First-principles data

γ′-Fe3PdN
functional: DFT-r2SCAN
B0: 206 GPa

AgCu5O3 [P-3m1], temperature: 600, bands: hse06, carriers: holes, doping: 19
functional: perturbation theory (r2SCAN)
electronic relative permittivity εel provided to AMSET: 8.0

Ga2GeO5 [Pnnm]
functional: DFT-HSE06
calculated band gap: 4.5 eV

Li2GeSiO2N2 [Pmn21]
functional: DFT-HSE06
E_f: -1.4 eV atom⁻¹

LiTiAlB6 [P6mm]
functional: DFT-r2SCAN
B0: 157 GPa

TiPdPb [F-43m]
functional: DFT-r2SCAN
B0: 119 GPa

LiSrP [P63/mmc]
functional: r2SCAN+rVV10
calculated minimum direct energy gap: 1.85 eV

LaYGa2O6 [Pmc21]
functional: DFT-HSE06
calculated band gap: 5.4 eV

MnCo3 [Fm-3m]
functional: DFT-r2SCAN
net magnetization: 2.3 μ_B/atom
experiment: Co0.75Mn0.25 (alloy, Fm-3m): saturation moment per atom 0.5 μB (magnetisation)

MgVSiO4 [Imma], temperature: 300
functional: r2SCAN+U
relative weight of four-phonon processes in the scattering of heat-conducting phonons at 300 K (r2SCAN+U Boltzmann transport): 4.0 %
phonon mean free path at 50% cumulative lattice thermal conductivity at 300 K (BTE, r2SCAN+U): 54.3 nm

Tm2SnS5 [Imm2]
functional: DFT-HSE06
remark: 4f moments left out
net magnetization: 0.0 μ_B/atom

(0001) Fe4CoAlSi4 surface [R3m]
functional: DFT-PBEsol
surface energy γ: 2.3 J m-2

Cs2LiTaO4 [Cmc21]
functional: DFT-HSE06
net magnetization: 0.0 μ_B/atom

Cd2TeSe [I-42d]
functional: r2SCAN+rVV10
E_f: -0.6 eV atom⁻¹

ZnGaSbTe [Pmc21], temperature: 600, bands: hse06, carriers: electrons, doping: 19
functional: strained cells' levels (r2SCAN, without spin-orbit coupling)
conduction-band deformation potential: 4.4 eV

In5Ge5Si5AsP4 [Pmn21]
functional: r2SCAN+rVV10
remark: without LO-TO splitting
ω_max(Γ): 455 cm^-1

(101) Cu2AuPSe4 surface [I-42m]
functional: DFT-r2SCAN
ionization energy: 5.0 eV

TbGa3 [P63/mmc]
functional: DFT-r2SCAN
remark: 4f moments left out
net magnetization: 0.0 μ_B/atom

LaTa3O6 [P6322]
functional: DFT-r2SCAN
volume: 14 Å³/atom

Cs2Sn5Si3B16N16F24 [P1]
functional: DFT-HSE06
remark: without LO-TO splitting
ω_max(Γ): 1547 cm^-1

Lu2NiP2 [P-4m2]
functional: DFT-r2SCAN
E_f: -1.4 eV atom⁻¹

Mg5Al6O14 [P-1]
functional: DD-RSH-CAM
calculated band gap: 8.9 eV

Sc3Ni2Os4 [Cmcm]
functional: DFT-r2SCAN
shear modulus G: 67 GPa
Young's modulus: 183 GPa

Ga7GeAs3S4 [R3m]
functional: DFT-HSE06
calculated band gap: 1.0 eV